Calculated properties

We ran r2SCAN meta-GGA on Zr2Y2N3 (R-3m) and found that its G-modulus is 52 GPa and its Young's modulus of elasticity is 140 GPa.

We ran r2SCAN meta-GGA on La11Y12SbO48 (100) (Cm) and found that its specific surface energy is 0.96 J/m^2.

When a chromium substitutional on gallium in CuAu-I ordered GaInAs2 (P-4m2) is calculated with the study of a defect (r2SCAN+rVV10, against HSE06's band edges), the formation energy of the defect with the Fermi level at mid-gap, under growth conditions that favour it is 1.17 eV.

We ran a hybrid's calculation of manganese's light (HSE06 ΔSCF on r2SCAN+U's structure, scaled to measurement) on wurtzite zinc sulfide (P63mc) and found that its Mn²⁺ emission energy is 2.133 eV.

We ran r2SCAN meta-GGA on PaRbO3 (100) (Pm-3m) and found that its ionization potential (IP) is 4.27 eV.

When indium(III) selenide (P-3m1) is calculated with r2SCAN+rVV10, the exfoliation energy normalised by in-plane area is 18.1 meV/Å².

We ran r2SCAN meta-GGA on Ni3Co8 (C2/m) and found that its net spin moment is 1.52 μ_B/atom.

When the (111) surface of AcPtAl (P213) (slab: large) is calculated with RPBE, the E_ads(H) from RPBE is -0.572 eV.

We ran r2SCAN meta-GGA on Mo3W5 (111) (P4/mmm) and found that its work function is 4.46 eV.

When Ga3Fe13 (100) (Amm2) is calculated with RPBE, the E_ads(H) from RPBE is -0.64 eV, the E_ads(S) from RPBE is -1.77 eV and the RPBE adsorption energy of H relative to that of S is 1.13 eV.

When CsU3O9 (P6/mmm) is calculated with r2SCAN meta-GGA (remark: the magnetic order is undecided), the net spin moment is 0.08 μ_B/atom.

When GdK3Br3Cl3 (P21) is calculated with an estimate of Ce³⁺'s light (r2SCAN+U ΔSCF and a learned potential's force constants, scaled to measurement), the estimated Ce³⁺ 5d–4f photoluminescence (PL) energy is 3.44 eV.

When InCa2AsN4 (110) (Pmn21) is calculated with r2SCAN meta-GGA, the specific surface energy is 0.87 J/m^2.

When double perovskite MgBa2TeO6 is calculated with HSEsol, the calculated band-gap energy is 4.29 eV.

We ran r2SCAN+rVV10 on Ag16PdIn15Te24Se8 (P1) and found that its largest local moment is 0.66 μ_B, its magnetization is 0.00 T and its energy of the lowest non-ferromagnetic order relative to the ferromagnetic state is -32 meV per magnetic atom.

We ran HSE06 hybrid DFT on Nb2Mg4O9 (P-3c1) and found that its calculated Eg (direct) is 5.28 eV.